Computed values

Y2TaNbPb2 (P-4m2) / r2SCAN / atomic volume: 24.5 Å³ per atom
EuFCl (P4/nmm) / HSE06 / largest single-site spin moment (m_max): 6.725 μ_B
L12 FePd₃ (Pm3̄m), pressure: 7.5 GPa / HSEsol / atomic volume: 13.6 Å³ per atom
alpha-gallia / mTASK / optical absorption threshold at 10 per micron: 5.730 eV / reflectivity at 589 nm: 8.604 % / n(589 nm): 1.830 / k at 589 nm: 0.000 / n(193 nm): 2.052 / k at 193 nm: 0.215; vs experiment: Ga2O3 (R-3c): refractive index 2.01 (film, 269 nm, at 633 nm, spectroscopic ellipsometry)
CaLaFe₄Si₄ (P4/mmm) / r2SCAN / atomic volume: 15.7 Å³ per atom
elpasolite Rb₂NaNiF₆ / SevenNet-0 (machine-learned potential) / atomic volume: 15.5 Å³ per atom
CaAg₂GeSSe₃ (P1) / MACE-MPA-0 (machine-learned potential) / enthalpy of formation: -0.65 eV per atom
MnFe₃Co₃ (Fmm2) / MEAM (force field) (remark: without LO-TO splitting) / top zone-centre optical mode: 303 cm^-1